DFT results

* K4SeTe (R-3m): MACE-MPA-0 (machine-learned potential) average volume per atom 42 Å³ per atom
* SrGa2H2(11-20) slab (P-3m1), 4.4 Å film: DFT (PBE) electron affinity χ 3.2 eV
* Ca6SiGeN2 (Fm-3m): r2SCAN meta-GGA density of states within about 0.4 eV of the Fermi energy 0.653 states/eV per atom, polycrystalline shear modulus in the Voigt-Reuss-Hill approximation 41.69 GPa, E_VRH 102.0 GPa, Ca3GeN–Ca3SiN mixing energy (Pm-3m endmembers as reference) 0.005 meV atom⁻¹, ν_VRH 0.224, longitudinal sound speed in the polycrystalline material 6.475 km/s
* Ga3P2Sb (P3m1): DFT (PBEsol) formation energy from the elements -0.2 eV per atom
* SnGe3Si2N8 (Pm), neutral Sn_Si (site 2 of 2), 42-atom cell: DFT (PBEsol) mean radial displacement of the defect's first coordination shell (positive outward) 0.243 Å, maximum host-atom displacement 0.478 Å
* Y2ZrSiO7 (Cm): DFT-LDA average volume per atom 14 Å³ per atom
* Cr4GaAlC2 (P-6m2), Cd_Al, 1 in 4: revPBE (remark: doubtful: it includes the strain energy of another functional's geometry) ΔE_sub 1.2 eV
* Pt2Al3 (P-3m1), Ge_Al (11-fold site), 1 in 18: DFT (PBEsol) density of states within about 0.4 eV of the Fermi energy 0.188 states/eV per atom
* t-zirconia(100) slab, 3.6 Å film: DFT (PBEsol) E_surf 1.0 J m⁻²; vs measured: ZrO2 (tetragonal, P42/nmc): mean surface energy = 0.9 J/m² (powder, nanostructure, surface enthalpy, nanocrystalline, area from XRD crystallite size, oxide melt solution calorimetry)
* V2CAs(11-20) slab (P63/mmc), 6.1 Å film: DFT (PBEsol) E_surf 2.6 J m⁻²
* MoSeTe (P63mc), two-dimensional crystal, 4 layers: PBE+D3(BJ) energy of cleavage 0.7 J m⁻²
* cubic cesium lithium molybdate, Co_Li, 1 in 4: r2SCAN+rVV10 ΔE_sub 4.2 eV
* NiSbS (P213), (001) surface, 8.9 Å film: MACE-MPA-0 (machine-learned potential) E_surf 0.5 J m⁻²
* SnSi4Ge5 (Cm), neutral V_Si (site 2 of 4), 30-atom cell: DFT (PBEsol) mean radial displacement of the defect's first coordination shell (positive outward) -0.285 Å, maximum host-atom displacement 0.425 Å
* HfTiSe4(010) slab (Pc), 19.4 Å film: HSEsol computed electronic band gap 0.8 eV
* A15 trivanadium silicide (Pm-3n), Mn_V, 1 in 24: MACE-MPA-0 (machine-learned potential) ΔE_sub 0.0 eV
* Na2CuW2O8 (P-1): DFT (PBE) (remark: doubtful) largest local spin magnetic moment μ_spin 0.601 Bohr magnetons
* D019 WCo3 (P63/mmc), (0001) surface, 8.2 Å film: PW91 (remark: doubtful: it includes the strain energy of another functional's geometry) E_surf 2.7 J m⁻²
* W2GeSi3 (Cmmm), neutral Ge-on-Si antisite (next to 1 Ge, 4 Si and 5 W), 24-atom cell, from the pure elements: PET-OMat-S (machine-learned potential) energy of formation 0.7 eV
* FeGe2TaO6 (Fm-3m): DFT (PBE) net spin moment 0.1 μB per atom
* Hf2NbZr3C3N3 (P31m): DFT (PBE) formation energy from the elements -1.1 eV per atom
* MnP-type nickel monosilicide(100) slab, 7.8 Å film: DFT (PBE) WF 4.8 eV; vs measured: NiSi (Pnma): work function = 4.82 eV
* Al3GaO6 (Cm), neutral V_O (site 6 of 6), 30-atom cell, from the pure elements: MACE-MPA-0 (machine-learned potential) energy of formation 7.3 eV
* BaAlGe (P-6m2), neutral V_Ge, 24-atom cell, from the pure elements: PET-OMat-S (machine-learned potential) energy of formation 2.3 eV
* PtTe (R-3m), sheet, 1 layer: rev-vdW-DF2 average nearest-neighbor distance 2.616 Å, thickness between the outermost atoms 4.079 Å, lattice parameter along the a axis 3.941 Å
* InGaSe2 (R3m), two-dimensional crystal, 1 layer: DFT-LDA (remark: doubtful) E_vac − E_VBM 6.2 eV
* thortveitite-type indium germanate (C2/m): SevenNet-0 (machine-learned potential) average volume per atom 13 Å³ per atom; vs measured: volume = 12.73 Å³/atom (300 K, diffraction)
* iron (Fe) (Fm-3m), (111) facet, 3.9 Å film: WC density of states within about 0.2 eV of the Fermi energy 1.996 states/eV per atom, largest local spin magnetic moment μ_spin 0.000 Bohr magnetons
* Cs4Au6S5 (P31m), Ba_Cs (15-fold site), 25% Ba: PBE+D3(BJ) computed max. energy gap near E_F 2.222 eV, computed HOMO-LUMO energy gap ΔE_HL 0.000 eV
* Sc3InGaN5 (Cm), neutral N_i, 30-atom cell, from the pure elements: DFT (PBEsol) energy of formation 2.5 eV
* SnGe2Si3N8 (Pm), neutral V_Ge (site 1 of 2), 28-atom cell: DFT (PBE) computed max. energy gap near E_F 1.401 eV, computed HOMO-LUMO energy gap ΔE_HL 0.000 eV
* PbSi5C6 (P3m1), neutral V_C (site 1 of 6), 36-atom cell, from the pure elements: DFT (PBE) energy of formation -2.2 eV